rev-vdW-DF2 run on MoS3 (space group P4/ncc) finished: formation energy = -0.5 eV per atom; vs observed: MoS3 (phase not stated): formation enthalpy = -0.663 eV/atom (298 K)
rigid-ion Morse (force field) run on α-cristobalite SiO₂ finished: cell volume per atom = 13 Å³ per atom; vs observed: volume = 14.35 Å³/atom (diffraction)